Simulation summary

Crystal	Symmetry	Case	experimental value	Method	Result
Hf$_2$ZrS$_2$Se$_4$	-	2D slab, in-plane uniaxial ε = +2.25%, ⊥ shortest lattice translation, other dimensions kept constant	-	DFT (LDA)	hole mass (harmonic mean over directions) 0.195 m_e
ScInAl$_2$N$_4$	I$\bar{4}$, tetragonal	-	-	DFT-PBE	bulk modulus 159 GPa
Mn$_2$NAs	P$\bar{6}$m2, hexagonal	-	-	DFT-PBEsol	volume 10.4 Å³ per atom
Au$_2$In	P6$_3$/mmc, hexagonal	-	-	DFT-PBEsol	density of states within about 0.2 eV of the Fermi level 0.284 states/eV per atom
Co$_5$CuSn$_2$	Pmm2, orthorhombic	-	-	DFT-PBEsol	formation energy 0.07 eV per atom
K$_2$HfF$_6$	C2/c, monoclinic	+1% (001) biaxial strain	-	DFT-PBEsol	energy relative to the unstrained cell 0.536 meV/atom; mean in-plane stress, positive in tension 0.785 GPa
Ta$_3$Nb$_3$As$_2$P$_4$	Cm, monoclinic	-1% (001) biaxial strain	-	DFT-PBE	lattice constant a 11.90 Å; lattice constant b 3.330 Å; lattice constant c 10.30 Å; density 9.293 g/cm³; mean distance to the nearest neighbour 2.542 Å; shortest distance from P to its first shell of neighbours 2.512 Å
CuInO$_2$	P3m1, trigonal	-2.25% (0001) biaxial strain	unstrained CuInO2 (R-3m): volume = 13.60 Å³/atom (diffraction)	DFT-PBE	volume 14.1 Å³ per atom